Calculated properties

## V2InN (P63/mmc)
HSE results
calculated bandgap: 0.00 eV

## ordered KGeAs0.5Sb0.25P0.25 (Cm)
GGA-PBEsol results
calculated bandgap: 0.38 eV

## Al2Te3 (aluminum telluride) (I41md)
mBJ+SOC results
calculated bandgap: 2.13 eV
experimental value: Al2Te3 (phase not stated): band gap = 2.4 eV

## Hf5PbSe8 (C2/m), (100) in-plane biaxial strain of -1%
rVV10 results
calculated bandgap: 0.00 eV

## HfN (hafnium nitride) (P-62m), (0001) in-plane biaxial strain of -1.5%
SOGGA results
calculated bandgap: 0.00 eV
experimental value: unstrained HfN (Fm-3m): band gap = 0 eV (a metal, no gap)

## LiBGeS4 (I-4), I-4 configuration, 100% heteroatomic pairs
WC results
calculated bandgap: 2.55 eV

## La2TaNbO8 (C2), +0.8% biaxial strain in the (100) plane
SCAN results
calculated bandgap: 4.28 eV

## Ti3Ni3PtP4 (Cm)
r²SCAN results
calculated bandgap: 0.68 eV

## Bi2Sb2Se3 (R-3m), using the Bi2Sb2S3 cell parameters
vdW-DF3-opt2 results
calculated bandgap: 0.00 eV

## CsCdIrCl6 (P312)
HSE results
calculated bandgap: 3.92 eV

## Ga2B2NP3 (P3m1)
TASK results
calculated bandgap: 0.00 eV

## cubic lanthanum gallate
r²SCANh results
calculated bandgap: 4.64 eV
experimental value: LaGaO3 (orthorhombic perovskite, Pnma): band gap = 4.4 eV

## Ti5Zr (Amm2), using the Ti5Nb cell parameters
vdW-DF-C09 results
calculated bandgap: 0.00 eV

## Rb2GeBr2I2 (I4/mmm)
DFT-LDA results
calculated bandgap: 0.87 eV

## FeB-type titanium monosilicide, applied [010]–[001] shear of +1.5%
PBEsol+DMFT results
calculated bandgap: 0.00 eV
experimental value: unstrained TiSi (Pnma): band gap = 0 eV (metallic, no gap)

## Y4SnTe4 (C2/m), (100) plane strained biaxially by +1.5%, remaining dimensions unchanged
r²SCAN results
calculated bandgap: 0.00 eV